Computed values

The (11-22) surface of C40 TaSi2 (P6422) was studied in r2SCAN+rVV10, where its work function equals 4.62 eV. As measured, TaSi2 (P6422) has a work function of 4.75 eV.
The (112) surface of tetragonal Ag₂BeSiS₄ (I-4, No. 82) was studied in r2SCAN+rVV10, where its surface energy equals 0.73 J/m2.
orthorhombic AgInTeSe (I2₁2₁2₁, No. 24) was studied in G0W0 with spin-orbit coupling, where its theoretical band gap equals 0.81 eV.
tetragonal KGaTe₂ (I-42d, No. 122) was studied in HSE, where its theoretical least direct gap equals 2.12 eV.